Calculated properties

At the SevenNet-l3i5 (machine-learned potential) level, tetragonal PtPd₃Ni₄ (I4/mmm, tetragonal) shows a K0 of 182 GPa.
According to DFT-r2SCAN, triclinic Rb₂PdPtO₄ (P1, triclinic) has a formation energy per atom of -1.02 eV/atom.
According to DFT-r2SCAN, tetragonal AlGaTe₂ (P4/nmm, tetragonal) ((001) biaxial strain, ε = -1%) has a strain along the (001) plane normal of 0.448 %.
At the MS2 level, cubic Ta₃Os (Pm3̄n, cubic) (+1.5% axial strain in the [110] direction) shows an electronic density of states near the Fermi level (within about 0.2 eV) of 0.586 states/eV per atom.
According to DFT-r2SCAN, tetragonal CoNi₄Ag₃ (P4mm, tetragonal) ((100) biaxial strain, ε = +3%) has a calculated bandgap energy of 0.00 eV.
At the DFT-HSE06 level, triclinic Cd₂Ga₂Sn₃ (P1̄, triclinic) (ordered, space group P1̄, 50% unlike pairs) shows an electronic density of states near the Fermi level (within about 0.4 eV) of 0.376 states/eV per atom.
At the WC level, trigonal Ni₂CoAl₃ (P3m1, trigonal) shows an electronic density of states near the Fermi level (within about 0.2 eV) of 0.723 states/eV per atom, a spin polarisation near the Fermi level of -39.14 % and a largest on-site spin moment of 1.309 μB.
According to DFT-r2SCAN, TiWCSi (R3m) (+2.4% biaxial strain in the (0001) plane) has an electronic density of states near the Fermi level (within about 0.2 eV) of 0.586 states/eV per atom, an average Fermi velocity of 3.512 10⁵ m/s, an energy difference ΔE with respect to the unstrained lattice of 8.508 meV atom⁻¹ and a direction-averaged in-plane stress σip (positive for tension) of 4.619 GPa.
At the MACE-MPA-0 (machine-learned potential) level, Ta2CrGe3C6 (P3m1) (on the lattice of Ta2TiGe3C6) shows an elastic constant C44 of 44.54 GPa, a ν_VRH of 0.312, a longitudinal wave velocity of the polycrystalline aggregate of 5.487 km/s, a transverse elastic wave velocity in the polycrystal of 2.867 km/s and a Debye characteristic temperature from elastic data of 406.8 K.
According to PET-OMat-S (machine-learned potential), orthorhombic Ba₂InP₂ (Cmc2₁, orthorhombic) (remark: without LO-TO splitting) has a highest Γ-point phonon frequency of 241 cm^-1.
At the DFT-HSE06 level, monoclinic Au₂HgSiS₃Se (Cm, monoclinic) (keeping the Ag₂HgSiS₃Se lattice) shows a calculated smallest direct gap of 1.210 eV and a direction-averaged hole mass mh (harmonic mean) of 0.426 m_0.
At the DFT-HSE06 level, orthorhombic Zn₂OCl₂ (Fddd, orthorhombic) (+1.5% axial strain in the [001] direction) shows a mean atomic volume of 17.4 Å³/atom.
At the DFT-HSE06 level, hexagonal LaZnGe (P6₃/mmc, hexagonal) shows a formation energy per atom of -0.79 eV/atom.
At the MACE-MPA-0 (machine-learned potential) level, AgMnTiS4 (Imma) (+3% biaxial strain in the (001) plane) shows a mean atomic volume of 20.0 Å³/atom.
According to rev-vdW-DF2, 1T-VTe₂ (remark: doubtful) has a magnetocrystalline anisotropy energy E_MCA (positive favors an easy axis) of -0.209 meV atom⁻¹ and a magnetocrystalline anisotropy energy density (positive for an easy axis) of -1.351 MJ/m³.
At the DFT-r2SCAN level, monoclinic La₄Li₄SiGe₃ (C2, monoclinic) shows a mean atomic volume of 23.9 Å³/atom.
According to MACE-MPA-0 (machine-learned potential), orthorhombic SrAuAl (Pnma, orthorhombic) has a formation energy per atom of -0.60 eV/atom.
According to TM, trigonal MgHg₅S₂Te₄ (P3m1, trigonal) ((0001) biaxial strain, ε = +1.2%) has an energy difference ΔE with respect to the unstrained lattice of 1.860 meV atom⁻¹ and a direction-averaged in-plane stress σip (positive for tension) of 0.808 GPa.
At the PET-OMat-S (machine-learned potential) level, tetragonal Ti₆NbWFe₄ (I4/mmm, tetragonal) shows an elastic constant C44 of 68.63 GPa, a ν_VRH of 0.334, a longitudinal wave velocity of the polycrystalline aggregate of 5.809 km/s, a transverse elastic wave velocity in the polycrystal of 2.899 km/s and a Debye characteristic temperature from elastic data of 399.2 K.
At the r2SCAN+D3(BJ) level, C7H12Cl6N6O6 (C2) (at 2 GPa) shows a lowest optical phonon frequency at Γ (imaginary shown as negative) of 54.18 cm^-1.
At the DFT-PBEsol level, rhombohedral Mg₂CdZn₄O₇ (R3m, rhombohedral) (-4.5% axial strain in the [0001] direction) shows a mean atomic volume of 12.2 Å³/atom.
At the SevenNet-l3i5 (machine-learned potential) level, tetragonal YOCl shows a formation energy per atom of -3.06 eV/atom. Experimentally, it has a formation enthalpy of -1005 kJ/mol (powder, 298 K, solution calorimetry in 4 N HCl).
At the vdW-DF-C09 level, trigonal BaIrRhO₆ (P312, trigonal) (at 4 gigapascals) (remark: doubtful: the average over energy may be far from the value at the Fermi level itself, and can even change the other way) shows an electronic density of states near the Fermi level (within about 0.2 eV) of 0.624 states/eV per atom.
At the HLE17 level, orthorhombic Mg₂AsN₃ (Cmc2₁, orthorhombic) shows an electron effective mass m* of 0.34 m_0.
At the DFT-HSE06 level, trigonal InCuTiCl₆ (P312, trigonal) shows a calculated bandgap energy of 1.40 eV.
According to LDA (VWN), beta-MoGe2 (I4/mmm) has an electronic density of states near the Fermi level (within about 0.2 eV) of 0.249 states/eV per atom and an average Fermi velocity of 3.870 10⁵ m/s.
According to DFT-r2SCAN, Nb2V2CN3 (Cmmm) has a density ρ of 7.132 g/cm³, a mean nearest-neighbor separation of 2.110 Å, a unit-cell parameter a of 6.098 Å, a b of 8.577 Å, a c-axis lattice parameter of 3.042 Å and a mean Nb-site bond distance (CN = 6) of 2.151 Å.
According to PBE0-1/3, triclinic C₁₂H₁₀CuN₁₂ (P1̄, triclinic) ((001) biaxial strain, ε = +1.5%) has a calculated bandgap energy of 5.74 eV.
At the DFT-r2SCAN level, tetragonal Hg₂GeS₄ (I4̄2m, tetragonal) shows an optical absorption threshold at 10 per micron of 2.539 eV, a spectral reflectance at 589 nm of 24.80 %, an index of refraction n for 589 nm light of 2.962, an imaginary part of the refractive index at 589 nm of 0.242, an index of refraction n for 193 nm light of 2.252 and an imaginary part of the refractive index at 193 nm of 1.468.
According to DFT-HSE06, Cs2MnBr4 (I4/mmm) (remark: not the ground state) has a mean atomic volume of 38.0 Å³/atom. Experimentally, Cs2MnBr4 (Pnma) has a volume of 38.27 Å³/atom (diffraction).
According to DFT (LDA), spinel CdAl2O4 (Fd-3m) (at 4 GPa) (remark: doubtful) has a direction-averaged hole mass mh (harmonic mean) of 0.722 m_0.
According to DFT-HSE06, trigonal Ni₇Cu₂ (P3̄1m, trigonal) (at 12 gigapascals) (remark: doubtful: the cell isn't fully relaxed) has a calculated bandgap energy of 0.00 eV.